Calculations on Rb3Ta2As4O12I (P2_1/c) with r²SCAN yield a volume of 19.7 Å³/atom.
Calculations on Sc3SiB4 (P-6m2) with r²SCAN yield a volume of 12.2 Å³/atom.
With r²SCAN, we obtain for TiSn4O6 (P-421c) a volume of 19.7 Å³/atom.
With r²SCAN, we obtain for AcNi2As2 (I4/mmm) a volume of 18.1 Å³/atom.
With r²SCAN+rVV10, we obtain for K3TlNbO3F3 (Aem2) a volume of 17.0 Å³/atom.
With r²SCAN+rVV10, we obtain for BaTa2Se4 (Pbcm) a volume of 24.7 Å³/atom.
Calculations on Ba3ScZr2O8F (P4mm) with HSE yield a volume of 14.7 Å³/atom.
Calculations on Ba4Sb6O19 (I23) with r²SCAN yield a volume of 15.1 Å³/atom.
With B3LYP, we obtain for PtSn12Ge11O48 (Cmmm) a volume of 11.0 Å³/atom.
With r²SCAN, we obtain for Nb2MoGe2 (P4/mbm) a volume of 16.2 Å³/atom.
With r²SCAN+rVV10, we obtain for platinum diarsenide (Pa-3) a volume of 17.9 Å³/atom. Experimentally, it has a volume of 17.71 Å³/atom (diffraction).
With r²SCAN, we obtain for NaTa10Nb4W7Bi2 (P4/mmm) a volume of 18.4 Å³/atom.